Computed values

Crystal  Symmetry  Case  Functional  Remark  Result  measured
RbInHf2O6  P4/mmm  -  r2SCAN  -  cell volume per atom 14.9 A^3/atom  -
CaBePH  P3m1  -  HSE06  -  elastic stiffness constant C33 112.2 GPa; elastic stiffness constant C44 60.52 GPa; Poisson's ratio ν_H in the Hill approximation 0.176; polycrystalline longitudinal sound velocity 7.917 km/s; isotropic aggregate V_S 4.966 km/s; Θ_D (elastic) 683.7 K  -
Ca3Al3Ge2NbO14  P321  on the lattice of Ca3Al3Si2NbO14  HSE06  doubtful  electron effective mass 2.48 m_e  -
C12H6N2O2S  P21/c  at 2 GPa  HSE06+D3  -  lattice constant a 4.292 angstrom; length of lattice vector b 20.38 angstrom; lattice parameter c 10.90 angstrom; theoretical density 1.783 g/cm^3; mean distance to the closest neighbouring atom 1.215 angstrom; smallest first-neighbour distance of hydrogen 1.078 angstrom  C12H6N2O2S (P21/c): a = 4.43 Å (single crystal, 120 K, single-crystal X-ray diffraction, on the paper's own axes)
Pb7Si4C3  R3m  -  PBEsol  -  calculated bandgap 0.00 eV  -
Ba4TeSI2  P-1  -  HSE06  doubtful: it includes the strain energy of another functional's geometry  E_form -1.84 eV per atom  -
Sb2InSn  P4/mmm  -  PET-OMAD-S (machine-learned potential)  -  Hill shear modulus 22.02 GPa; Young's modulus E in the Hill approximation 58.11 GPa; elastic stiffness constant C11 81.09 GPa; elastic stiffness constant C12 61.18 GPa; elastic stiffness constant C13 19.03 GPa; elastic stiffness constant C33 122.6 GPa  -
CaPbTeO6  P312  -  HSE06  -  E_form -1.53 eV per atom  -
delafossite CuGaO2  R-3m  +1.12% shear strain between [1-100] and [0001]  GW (G0W0@HSE06)  -  calculated direct band gap 4.158 eV  unstrained CuGaO2 (Pna21): band gap 1.47 eV (powder, diffuse reflectance absorption edge)
strontium tin zirconium oxide Sr2SnZr3O9  P4/mmm  -  r2SCAN  -  electron effective mass 0.86 m_e  -
rhenium molybdenum phosphide ReMoP2  P6_3/mmc  -  PBEsol  without LO-TO splitting  highest phonon wavenumber at q = 0 (without LO–TO splitting) 446 1/cm  -
Ni2PdIn4 intermetallic  R-3m  -  SevenNet-0 (machine-learned potential)  -  Hill shear modulus 22.77 GPa; Young's modulus E in the Hill approximation 63.14 GPa; elastic stiffness constant C11 115.4 GPa; elastic stiffness constant C12 79.64 GPa; elastic stiffness constant C13 80.77 GPa; elastic stiffness constant C33 120.4 GPa  -